## osmium tetroxide [C2/c]
r²SCAN+D3 results
volume: 15.3 Å³/atom
expt.: OsO4 (C2): volume = 16.43 Å³/atom (diffraction)

## spodumene (LiAlSi2O6)
r²SCAN+D3 results
formation energy: -3.07 eV/atom
expt.: formation enthalpy = -3055 kJ/mol (α-spodumene)

## Zr5Pb3 [P6_3/mcm]
revPBE+D3 results
volume: 22.6 Å³/atom
expt.: volume = 23.04 Å³/atom (diffraction)

## cubic perovskite barium zirconate
r²SCAN+D3 results
formation energy: -3.64 eV/atom
expt.: formation enthalpy = -1780 kJ/mol, or -3.689 eV/atom (298 K, Barin's thermochemical tables)